{"formula": "Ga4SnBi2Se", "sg": "I-42m", "xc": "DFT-r2SCAN", "frequency of the lowest Γ-point optical mode (negative values denote imaginary frequencies) [cm⁻¹]": 44.22}
{"formula": "Sc2VPd3", "sg": "P2/m", "xc": "DFT-HSE06", "N(E) within ~0.4 eV of EF [states/eV per atom]": 0.504, "spin polarisation of the electronic states near the Fermi level [%]": 4.16, "largest local spin magnetic moment μ_spin [Bohr magnetons]": 2.673}
{"formula": "KNaRbIrH6", "sg": "F-43m", "xc": "MS1", "ΔEf [eV/atom]": -0.33}
{"formula": "ordered In0.75Al0.25", "sg": "Cmmm", "xc": "DFT-r2SCAN", "mean atomic volume [Å^3/atom]": 24.0}
{"formula": "ordered In0.75Al0.25P", "sg": "I-42m", "xc": "B3LYP", "calculated lowest direct band-gap energy E_dir [eV]": 2.384, "observed": "In0.75Al0.25P (alloy, P63mc): band gap 2.05 eV (nanostructure, 300 K, cathodoluminescence)"}
{"formula": "RbLi2YCl6", "sg": "R-3", "case": "shear strain of +1.8% between the [0001] and [1-100] directions", "xc": "DFT-HSE06", "remark": "without LO-TO splitting", "top zone-centre optical mode [cm⁻¹]": 314}
{"formula": "CaBiF5", "sg": "C2/c", "xc": "DFT-PBEsol", "mean atomic volume [Å^3/atom]": 13.4}
{"formula": "NbAl2", "sg": "Cmmm", "xc": "DFT-HSE06", "N(E) within ~0.2 eV of EF [states/eV per atom]": 0.285}
{"formula": "YAuNi", "sg": "Imma", "xc": "r2SCAN+rVV10", "mean atomic volume [Å^3/atom]": 17.7}
{"formula": "vacancy-ordered double perovskite Rb2SnCl6", "sg": "Fm-3m", "case": "under uniaxial strain of +2% in the [001] direction, other dimensions fixed", "xc": "RS-DDH", "calculated lowest direct band-gap energy E_dir [eV]": 5.508, "observed": "unstrained Rb2SnCl6 (Fm-3m): optical gap 4.42 eV (powder, diffuse reflectance)"}
{"formula": "VB2", "sg": "R-3m", "case": "-1.6% uniaxial strain along [0001]", "xc": "DFT-HSE06", "mean atomic volume [Å^3/atom]": 8.0, "observed": "unstrained VB2 (P6/mmm): volume 7.93 Å³/atom (295 K, diffraction)"}
{"formula": "Ga3AlPAs3", "sg": "R3m", "case": "P = 6 GPa", "xc": "DFT-r2SCAN", "mean atomic volume [Å^3/atom]": 20.7}